Computed values

compound; space group; system; measured; theory; remark; result
Rb5NaSOTe; P4mm; -; -; DFT (r2SCAN); -; volume 42.2 Å³ per atom
Sc6Co3NiZn2; I4mm; -; -; DFT (PBEsol); -; volume 15.8 Å³ per atom
H4PbNCl3; R3; external pressure of 4 GPa; -; DFT-LDA; doubtful; "mean electronic relative permittivity 3.951; long-wavelength refractive index (mean over directions) 1.988; birefringence (extraordinary less ordinary index) 0.122"
Cs2AgBiBr6 double perovskite; -; biaxial ε_∥ = +1%, (001) plane; Cs2AgBiBr6 (Fm-3m): highest zone-centre phonon = 177 cm⁻¹ (by Raman spectroscopy, on a single crystal); DFT (r2SCAN); without LO-TO splitting; top optical phonon 172 cm⁻¹
Pb4Se3Te; R-3m; -; -; hybrid DFT (HSE06); -; calculated smallest direct gap 0.889 eV
Zr4AlN3; Pm-3m; -; -; MACE-MPA-0 (machine-learned potential); -; volume 14.4 Å³ per atom
Ta8Ni3C; P422; -; -; OFR2; doubtful: it includes the strain energy of another functional's geometry; energy of formation -0.20 eV per atom
InGa2Te2Se; Cm; biaxial ε_∥ = +1.5%, (001) plane; -; r2SCAN+D3(BJ); -; "longest distance from Se to its first shell of neighbours 2.671 Å; strain normal to the (001) plane -0.867 %"